Computed values

[GAM] AlIn3As2Sb2 (P3m1, #156): elastic constant C44 = 18.89 GPa, Poisson's ratio (Hill average) = 0.254, Vickers hardness (empirical estimate) = 3.286 GPa, longitudinal speed of sound in a polycrystal = 3.693 km/s, transverse speed of sound in a polycrystal = 2.122 km/s, elastic Debye temperature = 219.1 K
[r²SCAN] Ag2SI4 (I4/m, #87) (remark: doubtful): hole mass (harmonic mean over directions) = 1.080 m_e
[GW (G₀W₀@HSE06)] BiN2F5 (Immm, #71), +3.6% shear strain between [010] and [100]: theoretical band gap = 6.96 eV
[PET-OMAD-S (machine-learned potential)] C40 tantalum digermanide, at 5 GPa: volume = 15.3 Å³ per atom [measured: TaGe2 (P6222) at ambient pressure: volume = 15.79 Å³/atom (diffraction)]
[HSE06] RhCo2Y2Si (C2/m, #12): volume = 15.7 Å³ per atom
[PBEsol] HgCdMg2SSe3 (Amm2, #38): longitudinal speed of sound in a polycrystal = 3.791 km/s, transverse speed of sound in a polycrystal = 1.751 km/s, elastic Debye temperature = 197.4 K
[r2SCAN+D3(BJ)-ATM] Zn5MgO6 (P-3m1, #164), at 6 GPa: volume = 9.3 Å³ per atom
[PBEsol] ordered Mg0.75Zn0.25O (Cmmm, #65), +1% biaxial strain in the (001) plane (remark: without LO-TO splitting): highest zone-center phonon frequency = 546 cm⁻¹